DFT results

V3CoB2 (space group Amm2) by r2SCAN meta-GGA => volume 10.0 Å³ per atom
MnRuO4 (space group P21/c) by r²SCAN+U => volume 9.9 Å³ per atom
CuZnGa4S8 (space group P1) by DFT (PBEsol) => volume 20.0 Å³ per atom
Hg3S2Cl2 (space group Cmcm) by r2SCAN meta-GGA => volume 27.3 Å³ per atom [measured: Hg3S2Cl2 (I213): volume 25.60 Å³/atom (diffraction)]
NiAuSnBi (space group P21/m), spin polarization neglected by r2SCAN meta-GGA => volume 21.0 Å³ per atom
RbAuZrTe3 (space group P21/m) by r²SCAN+rVV10 => volume 31.6 Å³ per atom
UAu2Si2 (space group I4/mmm) by r2SCAN meta-GGA => volume 18.8 Å³ per atom
BaPb3O3Cl2 (space group P1) by HSE06 hybrid DFT => volume 27.7 Å³ per atom